Simulation summary

KBaSb (space group No. 216) | DD-r2SCANH | calculated E_g (direct): 2.304 eV
CH₅NO₂ (space group No. 7) | r2SCAN+D3(BJ) | calculated E_g (direct): 5.217 eV
BaP (space group P-62m), on the lattice of CaP | HSE03+SOC | calculated E_g (direct): 0.339 eV
ordered Ga₀.₂In₀.₈As₀.₆P₀.₄ (space group No. 160), at 1 GPa | PBE0 | calculated E_g (direct): 1.209 eV
Ca₂InSbO₆ (space group No. 12), -1.6% biaxial strain in the (100) plane | HSE | calculated E_g (direct): 4.178 eV [observed: unstrained Ca2InSbO6 (P21/c): band gap 4.5 eV (powder, diffuse reflectance)]
ordered Al₂Se₁.₅S₁.₅ (space group No. 8), -0.5% uniaxial strain along [001] | GW (G0W0@r2SCAN) | calculated E_g (direct): 2.766 eV
KNaTiF₆ (space group No. 149) | GW (G0W0@r2SCAN) | calculated E_g (direct): 9.946 eV
Ba2Mg2Bi2O (space group P63/mmc) | TASK | calculated E_g (direct): 2.257 eV
SrTiO₃ (space group No. 11), +3% uniaxial strain along [001], other dimensions held | HISS | calculated E_g (direct): 6.685 eV [observed: unstrained SrTiO3 (cubic perovskite, Pm-3m): smallest direct gap 3.75 eV]
NaCa₄B₃N₆ (space group No. 229) | DD-RSH-CAM | calculated E_g (direct): 4.656 eV
GaVO₄ (space group No. 82), at 6 GPa | RS-DDH | calculated E_g (direct): 5.979 eV
K₂TlTaSe₄ (space group No. 121), -3.6% biaxial strain in the (001) plane | r²SCAN | calculated E_g (direct): 2.296 eV
GeSiN₂O (space group No. 8) | HSE | calculated E_g (direct): 5.640 eV
MgAl₂O₄ (space group No. 63), +1% uniaxial strain along [001] | GW (G0W0@r2SCAN) | calculated E_g (direct): 8.205 eV
GeSi₂C₃ (space group No. 8) | HSE03 | calculated E_g (direct): 2.492 eV
TaRuCoZn (space group F-43m) | HISS (remark: doubtful) | calculated E_g (direct): 0.554 eV